1. cubic Laves phase ScCo2: r2SCAN+rVV10 lattice constant a 6.872 Å; vs observed: a = 6.921 Å (C15 Cu2Mg type)
2. LuCo3 (R-3m, no. 166): optB88-vdW volume 13.9 Å³ per atom
3. Ba2CuTeO6 (C2/m, no. 12): MS2 (remark: without LO-TO splitting) highest zone-center phonon 688 cm⁻¹
4. pyrochlore Nd2Zr2O7: revPBE volume 14.4 Å³ per atom; vs observed: volume 13.86 Å³/atom (diffraction)
5. Pb2NbO2(SeO3)2Cl (P21): vdW-DF-cx formation energy -1.50 eV per atom
6. InI (Cmcm, no. 63), cell and ions relaxed in r2SCAN+rVV10: HISS calculated band gap 1.53 eV
7. rock-salt BaTe (Fm-3m): LAK volume 45.8 Å³ per atom; vs observed: volume 42.62 Å³/atom (diffraction)
8. Tl2Cu2SnS4 (Ibam, no. 72): HSE06+D3 calculated least direct gap 1.69 eV